crystal; space group; measured; method; remark; result
lithium aluminum selenide; I4̄2d; -; HSE; -; net moment 0.0 μB/atom
Dy₄O₉Ra₃; P3; -; HSE; 4f levels left out; calculated band gap 4.4 eV
Mg₂SSe; R3̄m; -; HSE; -; calculated band gap 2.9 eV
Mg3ZrSe4; R-3m; -; r²SCAN+rVV10; -; energy of formation -1.4 eV/atom
V2O3F4; P-1; -; a learned potential; -; height above the crystal of the lowest other structure that a search finds, as a learned potential, and not DFT, relaxes both 6 meV per atom
LiFePt2; P4/mmm; -; GGA-PBE; -; volume 14 Å³/atom
Hf₃Ni₄Si₄; Immm; -; r²SCAN; -; energy of formation -0.9 eV/atom
ilmenite iron(II) titanate; R3̄; formation enthalpy = -1231.3 kJ/mol (ilmenite, 298 K); r²SCAN; -; energy of formation -2.5 eV/atom
Si2O3(OH)2·2H2O; Cc; -; PBE0; -; band gap by PBE0 8.21 eV
CsF₆Pa; R3̄; -; GGA-PBEsol; -; energy of formation -3.6 eV/atom
AuI₂Rb; I4/mcm; -; r²SCAN+rVV10; -; "density 5.54 g/cm³; energy above competing phases 42 meV/atom; cohesive energy 2.75 eV/atom"
sodium orthoniobate; P2/c; -; GGA-PBE; -; energy of formation -2.2 eV/atom
zinc tungstate; F4̄3m; -; r²SCAN; -; net moment 0.0 μB/atom
La₂MgMnO₆; Fm3̄m; -; r²SCAN+U; -; volume 12 Å³/atom
Sr3N2Te; P21/c; -; r²SCAN; -; net moment 0.0 μB/atom
CsMn4AsN2; P4/mmm; -; r²SCAN; -; "largest atomic moment 3.29 μB; magnetisation 0.00 T; size of the spin polarisation at Fermi level 0.0 %"
NiP₂Si; P4̄m2; -; HSE06 with spin-orbit coupling; -; narrowing of HSE06's band gap by spin-orbit coupling 0.00 eV
Ca3Cr2O4Br2; I4/mmm; -; r²SCAN+rVV10; -; energy of formation -2.6 eV/atom
F₄H₂Mg; Fdd2; -; r²SCAN+rVV10; -; net moment 0.0 μB/atom
Cs₂NiO₃; Cmcm; -; r²SCAN+rVV10; -; "density 4.79 g/cm³; energy above competing phases 69 meV/atom; cohesive energy 3.77 eV/atom"
GdBO3; P21/m; GdBO3 (P63/mmc): volume = 12.60 Å³/atom (diffraction); r²SCAN; -; volume 12 Å³/atom
Bi₂FeMnO₆; Pm; -; r²SCAN+U+rVV10; -; energy of formation -1.6 eV/atom
RbRu2O5(OH); Cm; -; r²SCAN+rVV10; -; calculated least direct gap 0.99 eV
Li4(PO4)F; Cc; -; r²SCAN; -; energy of formation -2.7 eV/atom
Ni₃Sc₂Si₅; Ibam; -; r²SCAN; -; "density 4.87 g/cm³; energy above competing phases -6 meV/atom; cohesive energy 5.26 eV/atom; states at Fermi level 0.27 per eV per atom"
Cs3AgS2; R-3c; -; r²SCAN+rVV10; -; "lowest optical vibration at Γ 40 cm⁻¹; highest vibration at Γ, with the longitudinal shift 361 cm⁻¹"
Cs2TlGaF6; P-3m1; -; HSE; -; calculated band gap 5.6 eV
Au₂PbSe₂; I4₁/amd; -; r²SCAN+rVV10; -; net moment 0.0 μB/atom
CrRa₄Se₅; P4/nmm; -; r²SCAN+rVV10; -; energy of formation -1.9 eV/atom
Rb3Sb7; R3m; -; r²SCAN with spin-orbit coupling; -; "Rashba coefficient of the conduction edge in r2SCAN 0.16 eV Å; share of the conduction edge's spins on one axis in r2SCAN 50 %; overall share of the conduction edge's spins on one axis in r2SCAN 50 %; valley splitting of the valence edge in r2SCAN 0.000 meV"
Cl₅GaTl₄; I4; -; GGA-PBE; -; volume 34 Å³/atom
CuGaLi₂P₂; I4̄2d; -; r²SCAN; -; volume 15 Å³/atom